Simulation summary

compound & space group & system & method & remark & highest Γ-point phonon frequency [cm-1] & experiment \\
\hline
HfTi₃S₈ & P4̄m2, no. 115 & - & SevenNet-0 (machine-learned potential) & without LO-TO splitting & 321 & - \\
In₃GaN₂As₂ & Pmm2, no. 25 & - & PET-MAD-S 1.6 (machine-learned potential) & without LO-TO splitting & 485 & - \\
V₂MnCoAs₂ & R3m, no. 160 & under biaxial strain of -4.5% in the (112̄0) plane, other dimensions fixed & PET-OMat-S (machine-learned potential) & without LO-TO splitting & 379 & - \\
hexagonal ReB₂ & - & - & GGA-PBEsol & without LO-TO splitting & 797 & - \\
Hg₃STe₂ & P3m1, no. 156 & uniaxially strained by -0.75% along [0001] & Stillinger-Weber (force field) & without LO-TO splitting & 321 & - \\
fluorite CaF₂ & - & - & GGA-PBEsol & without LO-TO splitting & 320 & highest zone-centre phonon 323 cm⁻¹ (fluorite, single crystal, 300 K, Raman spectroscopy) \\
Ge₂SSe₃ & P3m1, no. 156 & - & LDA & without LO-TO splitting & 354 & - \\
AlN & F-43m & +1% biaxial strain in the (111) plane & vdW-DF-C09 & without LO-TO splitting & 641 & AlN (F-43m): highest zone-centre phonon 646 cm⁻¹ (film, infrared spectroscopic ellipsometry) \\